Simulation summary

At the PET-OMat-S (machine-learned potential) level, rock-salt lead monotelluride [Fm-3m, No. 225] ((111)-plane biaxial strain: +0.8%) shows an E_strain of 0.639 meV per atom and an avg. in-plane stress (+ = tension) of 0.348 GPa.
At the HSE06@PBE level, a sheet of PtZrS4 (uniaxial strain of +2% in the sheet plane, transverse to the shortest primitive vector) shows a conduction band minimum below the vacuum level of 4.9 eV.
According to GLLB-SC, Ge3Si3N8 [P-6] (at 5 GPa) has a calculated minimum vertical band gap of 5.160 eV.
According to DFT (PBEsol), hexagonal Ir6NbBaSi4 [P6/mmm, No. 191] has an E_f of -0.4 eV per atom.
At the DFT (PBE) level, orthorhombic MnZnTe2 [Pmmm, No. 47] ((010)-plane biaxial strain: +0.75%) shows a calculated band gap of 0.0 eV. Measurements on unstrained MnZnTe2 (alloy, F-43m) find an optical gap of 2.0 eV (UV-vis-NIR absorption edge).
According to DFT-LDA, tetragonal BiTaO4 (bismuth orthotantalate) [P-4m2, No. 115] has a calculated band gap of 1.1 eV. As measured, BiTaO4 (phase not stated) has a band gap of 2.6 eV.
At the DFT (PBE) level, Cu3Au-type Zn3Ti shows a bulk elastic modulus of 100 GPa.
According to HSE06@PBE, tetragonal Al2YLaO6 [P4/mmm, No. 123] has a calculated minimum vertical band gap of 5.347 eV.
At the PET-OMat-S (machine-learned potential) level, hexagonal Fe7Si4 [P-6m2, No. 187] shows a G_H of 62.68 GPa, an isotropic Young's modulus in the Voigt–Reuss–Hill (VRH) scheme of 167.8 GPa, an elastic stiffness coefficient c11 of 302.6 GPa, an elastic stiffness coefficient c12 of 152.6 GPa, an elastic stiffness coefficient c13 of 107.7 GPa and an elastic stiffness coefficient c33 of 240.2 GPa.
At the PET-OMat-S+D3(BJ) (machine-learned potential) level, trigonal In5YN6 [P-3m1, No. 164] shows an elastic stiffness coefficient c44 of 82.13 GPa, a Poisson's ratio from the Hill-averaged bulk and shear moduli of 0.253, a longitudinal acoustic velocity (polycrystalline average) of 5.925 km s⁻¹, a v_t (polycrystal) of 3.407 km s⁻¹ and a Debye temperature from elastic wave velocities of 478.8 K.
According to DFT (PBEsol), orthorhombic barium metatitanate has an E_f of -3.2 eV per atom. In the lab, BaTiO3 (P4mm) shows a formation enthalpy of -1659.8 kJ/mol (298 K).
According to DFT (PBE), cubic Sn3SiC4 [P-43m, No. 215] ((001)-plane biaxial strain: +1%) has a calculated minimum vertical band gap of 1.690 eV.
At the r2SCAN meta-GGA level, Ge5Si11 [Pm] (+1% biaxial strain in the (001) plane, other dimensions held) shows an average electron effective mass of 0.27 m_e.
At the vdW-DF level, rhombohedral In2PSb [R3m, No. 160] shows an E_f of -0.1 eV per atom.
At the DFT (PBEsol) level, tetragonal NiNa2Cl4 [I41/amd, No. 141] ((001)-plane biaxial strain: +3%) shows a magnetic moment of 0.3 μB per atom.
According to vdW-DF-cx, Rh2O3(II)-type diindium trioxide ((100)-plane biaxial strain: -1.5%) has a calculated band gap of 0.7 eV. In experiments on unstrained In2O3 (bixbyite, Ia-3), the band gap is 2.9 eV.
According to rSCAN, hexagonal GaInS2 [P-6m2, No. 187] (remark: doubtful: it includes the strain energy of another functional's geometry) has an E_f of -0.7 eV per atom.
According to DFT (PBE), tetragonal SnPbBa2O6 [P4/mmm, No. 123] has an E_f of -1.9 eV per atom.
At the DFT (PBEsol) level, monoclinic LuYSi2O7 [C2/m, No. 12] ((100)-plane biaxial strain: -1.5%) shows a direction-averaged hole mass m_h (harmonic mean) of 2.975 m_e, an E_strain of 4.075 meV per atom and an avg. in-plane stress (+ = tension) of -3.216 GPa.
At the DFT (PBE) level, HfMn2Ni20P6 [Fm-3m] shows a maximum local spin moment of 4.000 μB.
According to HSE06@PBE, InGa3Se3S [P3m1] (+2% biaxial strain in the (0001) plane, other dimensions held) has a calculated band gap of 1.1 eV.
At the DFT (PBEsol) level, monoclinic Ge3SnO8 [P2/m, No. 10] shows a calculated minimum vertical band gap of 1.147 eV.
According to r2SCAN meta-GGA, In2Al2NSb3 [R3m] has a mean atomic volume of 27 Å^3/atom.
According to SevenNet-l3i5 (machine-learned potential), tetragonal Nb2SrBaO6 [P4/mmm, No. 123] has an E_f of -2.8 eV per atom.
At the EAM (force field) level, Au (gold) (uniaxially strained by +0.8% along [001]) shows an E_strain of 0.174 meV per atom and a uniaxial stress σ (positive in tension) of 0.437 GPa.
At the DFT (PBEsol) level, rhombohedral NbTaLi2O6 [R-3, No. 148] (uniaxially strained by +2% along [11-20]) shows an a of 5.185 angstrom, a lattice parameter c of 13.64 angstrom, a density ρ of 5.957 g/cm^3, an average nearest-neighbor distance ⟨d_NN⟩ of 1.985 angstrom, a smallest first-neighbour distance of tantalum of 1.983 angstrom and a maximum first-shell bond length around tantalum of 1.991 angstrom.
At the DFT (PBEsol) level, RbKNb2O6 [P4/mmm] shows an E_f of -2.6 eV per atom.
At the DFT (PBE) level, trigonal Zr3Sr2BaO9 [P-3m1, No. 164] shows a density ρ of 5.491 g/cm^3, an average nearest-neighbor distance ⟨d_NN⟩ of 2.256 angstrom, an a of 5.928 angstrom, a lattice parameter c of 7.257 angstrom and an average of the 6 shortest interatomic distances from the Zr site of 2.096 angstrom.
At the MACE-MPA-0 (machine-learned potential) level, monoclinic Cu3NbLi4O8 [C2/m, No. 12] ((001)-plane biaxial strain: +4.5%) shows an E_strain of 23.84 meV per atom and an avg. in-plane stress (+ = tension) of 7.982 GPa.
At the DFT (PBE) level, orthorhombic CaGe [Cmcm, No. 63] shows an E_f of -0.7 eV per atom.
According to PET-MAD-S 1.6 (machine-learned potential), InBNSb [R3m] has a lowest optical phonon frequency at Γ (imaginary shown as negative) of 82.36 cm^-1.
At the PET-MAD-S 1.6 (machine-learned potential) level, tetragonal PbCd2P2 [P-4m2, No. 115] shows a mean atomic volume of 23 Å^3/atom.